[GGA-PBE] zinc-blende ZnSe (F-43m), (110) surface, 12.0 Å film: ionization energy = 5.86 eV; vs measured: ionisation energy 6.82 eV ((110) face, photothreshold)
[MS2] HfSSe (P3m1), sheet, 5 layers (remark: doubtful): ionization energy = 5.86 eV
[r²SCAN] RbLuOS(11-20) (R3m), 7.4 Å slab: ionization energy = 4.43 eV
[r²SCAN] SnSi3 (P2/m), (100) surface, 5.7 Å film, hydrogen-capped: ionization energy = 4.99 eV
[r²SCAN] Ga6P3Sb2As (C2), (100) surface, 12.3 Å film: ionization energy = 5.10 eV
[PBE+D3(BJ)] rhombohedral Bi2Se3, two-dimensional structure, layer number N = 1: ionization energy = 5.96 eV
[LDA] CdZnS2 (P3m1), (11-20) surface, 5.9 Å film: ionization energy = 6.19 eV
[HSE06@PBE] alpha-Ga2O3 (R-3c), (0001) surface, 9.0 Å film: ionization energy = 8.24 eV
[LDA] LiBiSeTe(100) (Pmn21), 8.9 Å slab: ionization energy = 5.07 eV
[HSE] B1 BaS(110), 11.4 Å slab: ionization energy = 4.31 eV; vs measured: BaS (cubic, Fm-3m): ionisation energy 4.9 eV (298 K, photoelectric threshold)
[GGA-PBEsol] Pb4SSeTe2 (C2/m), (010) surface, 4.4 Å film: ionization energy = 4.76 eV
[r²SCAN] SrCaPCl(110) (P4/mmm), 6.1 Å slab: ionization energy = 3.73 eV
[HSE06@PBE] β-Si3N4(0001), 4.4 Å slab: ionization energy = 6.77 eV
[GGA-PBE] zinc-blende AlAs (F-43m), (110) surface, 18.2 Å film: ionization energy = 5.31 eV; vs measured: AlAs (F-43m): ionisation energy 6 eV
[GGA-PBEsol] Pt3TeSe5, two-dimensional structure (remark: doubtful): ionization energy = 5.37 eV
[r²SCAN] LaAgOS(100) (P4/nmm), 16.4 Å slab: ionization energy = 4.09 eV
[PBE0@PBE] CdSnI3Br (Cm), two-dimensional structure, layer number N = 1 (remark: doubtful): ionization energy = 6.60 eV
[HSE] CuInTe2 (I-42d), (110) surface, 6.5 Å film: ionization energy = 5.36 eV
[LDA] ordered GeS0.5Se0.5 (P21/m), two-dimensional structure, 2 layers thick: ionization energy = 5.02 eV; vs measured: GeS0.5Se0.5 (alloy, Pnma): ionisation energy 5.6 eV (XPS)
[LAK] ScTlSe2 (R-3m), (11-20) surface, 7.8 Å film: ionization energy = 5.02 eV
[HSE06@PBE] ordered InP0.5As0.5(11-20) (P3m1), 8.4 Å slab: ionization energy = 5.58 eV
[GGA-PBEsol] Si2GeN4(010) (P21/m), 4.4 Å slab: ionization energy = 5.95 eV
[HSE06@PBE] GeSiO4 (P21/c), (010) surface, 8.7 Å film: ionization energy = 9.80 eV
[HSE06@PBE] Janus SnSSe, two-dimensional structure, 2 layers thick (remark: doubtful): ionization energy = 6.83 eV